{"compound": "Cs3LaBr6", "space_group": "Fm-3m", "method": "PET-OMAD-S (machine-learned potential)", "cell volume per atom [Å³/atom]": 48.4}
{"compound": "PbSnSSe", "space_group": "Pm", "system": "-2% biaxial strain in the (001) plane", "method": "rev-vdW-DF2", "reciprocal of the direction-averaged inverse hole effective mass [mₑ]": 0.344, "strain energy [meV atom⁻¹]": 6.228, "average in-plane stress (tensile positive) [GPa]": -1.858}
{"compound": "LaHg2", "space_group": "P6/mmm", "method": "PBEsol", "density of states within about 0.2 eV of the Fermi energy [states/eV per atom]": 0.697, "mean Fermi velocity ⟨v_F⟩ [10⁵ m/s]": 5.607}
{"compound": "zinc-blende GaAs", "space_group": "F-43m", "system": "at 3 GPa", "experiment": "GaAs (F-43m) at ambient pressure: electron mass = 0.0665 m_e (bulk)", "method": "MS2", "effective mass of electrons [mₑ]": 0.07}
{"compound": "Cd4SSe3", "space_group": "Cm", "system": "+1% uniaxial strain along [010]", "method": "PBEsol", "calculated band gap E_g [eV]": 0.60}
{"compound": "chalcopyrite ZnSnAs2", "space_group": "I-42d", "system": "at 3 gigapascals", "experiment": "ZnSnAs2 (I-42d) at ambient pressure: band gap = 0.7 eV", "method": "r²SCANh", "calculated band gap E_g [eV]": 0.84}
{"compound": "MoN", "space_group": "P6_3/mmc", "method": "revTPSS", "density of states within about 0.2 eV of the Fermi energy [states/eV per atom]": 0.369}
{"compound": "WSSe", "system": "ultrathin sheet", "method": "HSE06", "calculated minimum direct band gap [eV]": 2.372}
{"compound": "Cd6S5Se", "space_group": "P3m1", "method": "PBEsol", "minimum optical phonon frequency ω_min at the Γ point (imaginary modes negative) [cm^-1]": 26.42}
{"compound": "RbPb2PBr2", "space_group": "P-6m2", "method": "RPBE", "remark": "without LO-TO splitting", "ω_max(Γ) [cm^-1]": 197}
{"compound": "ordered GeSe0.25S0.75", "space_group": "Pm", "method": "LDA (VWN)", "reciprocal of the direction-averaged inverse hole effective mass [mₑ]": 0.462}
{"compound": "TaN", "space_group": "P6_3/mmc", "experiment": "TaN (P6/mmm): volume = 11.31 Å³/atom (diffraction)", "method": "PET-OMat-S (machine-learned potential)", "cell volume per atom [Å³/atom]": 10.9}
{"compound": "rock-salt EuO", "experiment": "saturation moment per atom = 3.4 μB (rock-salt)", "method": "LDA", "magnetic moment per atom [μB per atom]": 3.45}
{"compound": "LiCo6N4", "space_group": "P-6m2", "method": "PBE", "density of states within about 0.4 eV of the Fermi energy [states/eV per atom]": 0.848, "spin polarization around the Fermi energy [%]": 0.42, "maximum local spin moment [μB]": 0.805}
{"compound": "CdSnS2", "space_group": "P3m1", "method": "HSE06@PBE", "calculated minimum direct band gap [eV]": 1.768}
{"compound": "TiGeO4", "space_group": "F-43m", "system": "at 3 gigapascals", "method": "PBEsol", "cell volume per atom [Å³/atom]": 22.4}
{"compound": "Sc3SbSe3Te3", "space_group": "Pm", "method": "PBE+D3(BJ)", "effective mass of electrons [mₑ]": 0.85}
{"compound": "ordered HfGe0.5Si0.5O4", "space_group": "I-4m2", "method": "PET-OMat-S (machine-learned potential)", "G_H [GPa]": 94.99, "polycrystalline Young's modulus (Hill) [GPa]": 247.5, "elastic stiffness coefficient c11 [GPa]": 376.1, "elastic stiffness coefficient c12 [GPa]": 74.45, "elastic stiffness coefficient c13 [GPa]": 140.3, "elastic stiffness coefficient c33 [GPa]": 444.3}
{"compound": "Gd3CoAu2Cu3", "space_group": "R-3", "method": "PBE+U", "maximum local spin moment [μB]": 6.970}
{"compound": "TiIrSi2", "space_group": "P21/m", "system": "+2% biaxial strain in the (001) plane", "method": "PBEsol", "calculated band gap E_g [eV]": 0.00}
{"compound": "ScGa2Al2N5", "space_group": "R3m", "method": "SevenNet-l3i5 (machine-learned potential)", "elastic stiffness coefficient c44 [GPa]": 36.81, "Hill-averaged Poisson ratio": 0.329, "polycrystalline longitudinal elastic wave velocity v_l [km s⁻¹]": 7.798, "polycrystalline transverse sound velocity [km s⁻¹]": 3.935, "Debye temperature derived from elastic moduli [K]": 575.3}
{"compound": "Fe5Ni", "space_group": "Cmmm", "system": "+0.75% biaxial strain in the (001) plane", "method": "PBE", "density of states within about 0.2 eV of the Fermi energy [states/eV per atom]": 0.829, "spin polarization around the Fermi energy [%]": -55.42, "maximum local spin moment [μB]": 2.665, "strain energy [meV atom⁻¹]": 1.149, "average in-plane stress (tensile positive) [GPa]": 2.356}
{"compound": "gray antimony (Sb)", "system": "ε = +1.5% along [11-20], all other strain components zero", "method": "PBE", "remark": "doubtful", "density of states within about 0.2 eV of the Fermi energy [states/eV per atom]": 0.062}
{"compound": "ordered Ta0.5Nb0.5S2", "space_group": "P-6m2", "system": "+1.6% (0001) biaxial strain", "method": "rVV10", "unit-cell parameter a [Å]": 3.421, "c [Å]": 11.98, "density ρ [g/cm^3]": 5.497, "mean nearest-neighbor separation [Å]": 2.516, "minimum distance from Ta to its nearest neighbors [Å]": 2.515, "maximum distance from Ta to its first-shell neighbors [Å]": 2.515}
{"compound": "Mg2SnSiSb4", "space_group": "I-4", "method": "rev-vdW-DF2", "reciprocal of the direction-averaged inverse hole effective mass [mₑ]": 0.128}
{"compound": "GeSb2S2Te2", "space_group": "R3m", "system": "+2% (0001) biaxial strain", "method": "rVV10", "cell volume per atom [Å³/atom]": 28.8}
{"compound": "AlInGa4P4As2", "space_group": "Cm", "system": "+1% (100) biaxial strain", "method": "PBE+D4", "reciprocal of the direction-averaged inverse hole effective mass [mₑ]": 0.185}
{"compound": "ordered W0.5Mo0.5SSe", "space_group": "P-6m2", "system": "-2% [1-100] uniaxial strain", "method": "PBE+D3(BJ)", "minimum optical phonon frequency ω_min at the Γ point (imaginary modes negative) [cm^-1]": 29.53}
{"compound": "hexagonal-diamond Ge", "experiment": "Ge (Fd-3m): bulk modulus = 76 GPa (isotropic aggregate from single-crystal data)", "method": "LDA", "incompressibility [GPa]": 73}
{"compound": "Bi2Sb", "space_group": "C2/m", "method": "MACE-MPA-0 (machine-learned potential)", "G_H [GPa]": 8.83, "polycrystalline Young's modulus (Hill) [GPa]": 24.18}
{"compound": "Pb2HfRuO6", "space_group": "P4/mmm", "method": "PBEsol", "remark": "doubtful", "minimum optical phonon frequency ω_min at the Γ point (imaginary modes negative) [cm^-1]": -103.7}
{"compound": "WSeTe", "system": "sheet, +0.5% uniaxial strain along a shortest lattice vector", "method": "r2SCAN", "CBM depth below vacuum [eV]": 3.65}